First-principles data

rock-salt strontium selenide (space group Fm$\bar{3}$m) by DFT-PBE -> volume per atom 31.5 Å³/atom [measured: volume = 30.23 Å³/atom (diffraction)]